Calculated properties

| formula | symmetry | case | experiment | theory | remark | result |
|---|---|---|---|---|---|---|
| InGaSe2 | P63mc, No. 186 | - | - | LDA (VWN) | - | calculated bandgap 0.2 eV |
| hexagonal diamond elemental silicon | - | under uniaxial strain of +0.8% in the [0001] direction | unstrained Si (Fd-3m): volume = 20.02 Å³/atom (diffraction) | GFN1-xTB (tight binding) | - | volume per atom 22 A^3/atom |
| In | Cmme | at 1 GPa | In (I4/mmm) at ambient pressure: bulk modulus = 41 GPa (298 K) | CHGNet 0.3.0 (machine-learned potential) | doubtful | incompressibility 43 GPa |
| PdAuSn8 | C222, No. 21 | - | - | MACE-MPA-0 (machine-learned potential) | - | heat of formation -0.2 eV/atom |